Computed values

zinc blende ZnS [F-43m, No. 216] was studied in HSE06@PBE, where its calculated band gap equals 3.13 eV. When ZnS (F-43m) is measured, the band gap is 3.6 eV (sphalerite).
A 2D form of SnPt3S8 was studied in HSEsol, where its calculated band gap equals 2.27 eV.
Within RPBE, NiCuGe2 [Pnnm, No. 58] is found to have a calculated band gap of 0.00 eV.
SrCdF4 [R-3m] was studied in GGA-PBE, where its calculated band gap equals 4.22 eV.
AlIn3O6 [R3, No. 146] was studied in PBE+D3(BJ), where its calculated band gap equals 1.58 eV.
ZnNiPCl [I-4m2, No. 119] (at 6 GPa) was studied in GGA-PBE, where its calculated band gap equals 0.00 eV.
Within GGA-PBEsol, a 2D form of WMo3S8 (+4.5% uniaxial strain along the shortest lattice vector, other dimensions fixed) is found to have a calculated band gap of 1.35 eV.
ZrWO5 [I4mm, No. 107] was studied in GGA-PBEsol, where its calculated band gap equals 1.35 eV.
Within GGA-PBEsol, HfZrTiN3 [Imm2, No. 44] (+1.6% strain along the [100] axis, no transverse cell relaxation) is found to have a calculated band gap of 0.00 eV.
Within optB86b-vdW, B2 CoGa is found to have a calculated band gap of 0.00 eV.
SnCd3Se2Te2 [P4mm] (-1.6% uniaxial strain along [110]) was studied in rev-vdW-DF2, where its calculated band gap equals 0.00 eV.
Al6NP3Sb2 [P3m1, No. 156] was studied in r²SCAN, where its calculated band gap equals 0.00 eV.
NaYF4 [R-3m] (at 7.5 GPa) was studied in PBE0@PBE, where its calculated band gap equals 10.37 eV.
Within GGA-PBE, AuCuIn [F-43m, No. 216] is found to have a calculated band gap of 0.00 eV.
Within GW (G0W0 from PBE), SnSi3C4 [P3m1, No. 156] is found to have a calculated band gap of 1.77 eV.
Within GGA-PBEsol, AgLiCuS2 [I-4m2, No. 119] (at 2 GPa) is found to have a calculated band gap of 0.00 eV.
Within RPBE, CsPbCl3 [R3m] (-1% biaxial strain in the (0001) plane) is found to have a calculated band gap of 1.96 eV.
hexagonal Na3Bi [P63/mmc] was studied in PBE0, where its calculated band gap equals 0.85 eV. As measured, Na3Bi (6-layer polytype, P63/mmc) has a band gap of 0.07 eV (film, 3 layers, 4.5 K, scanning tunnelling spectroscopy).
InGa7Se8 [P3m1, No. 156] was studied in HSE06@PBE, where its calculated band gap equals 1.31 eV.
Zn2SnGeO6 [R3, No. 146] ((0001) plane strained biaxially by +0.8%) was studied in HSE06@PBE, where its calculated band gap equals 3.13 eV.
Within GW (G0W0 from PBE), Ba2SnTiO6 [Fm-3m, No. 225] is found to have a calculated band gap of 4.18 eV.
rock salt LiCl [Fm-3m, No. 225] was studied in HSE, where its calculated band gap equals 8.00 eV. In the lab, it shows a band gap of 9.5 eV (NaCl structure, approximate value).
Sr2SnTiO6 [P4/mmm, No. 123] (with the lattice vectors of Ba2SnTiO6) was studied in GGA-PBE, where its calculated band gap equals 1.29 eV.
LaAgO2 [P63/mmc] (at 10 GPa) was studied in GGA-PBE, where its calculated band gap equals 3.08 eV.
GaN was studied in HSE, where its calculated band gap equals 3.23 eV. In the lab, it shows a band gap of 3.34 eV.
CdZnS2 [P-4m2, No. 115] ((110) plane strained biaxially by -1%) was studied in HSE06@PBE, where its calculated band gap equals 2.34 eV.
Within GGA-PBE, Al3Ga2P4As [R3m, No. 160] is found to have a calculated band gap of 1.23 eV.
In2GaAlO6 [P-6m2, No. 187] ((0001) plane strained biaxially by -2.25%) was studied in HSE06@PBE, where its calculated band gap equals 3.71 eV.
Ge3SiO8 [Cmmm, No. 65] was studied in HSE06@PBE, where its calculated band gap equals 4.28 eV.
diamond-cubic Si [Fd-3m] (at 1.5 GPa) was studied in PBEsol+SOC, where its calculated band gap equals 0.39 eV. When Si (diamond structure, Fd-3m) at ambient pressure is measured, the band gap is 1.1 eV (0 K).
Within GGA-PBEsol, Co6Cu [R-3m] (+2% biaxial strain in the (0001) plane, other dimensions held) is found to have a calculated band gap of 0.00 eV.
Within HSE06@PBE, SnSiGe2O8 [P-1, No. 2] is found to have a calculated band gap of 3.78 eV.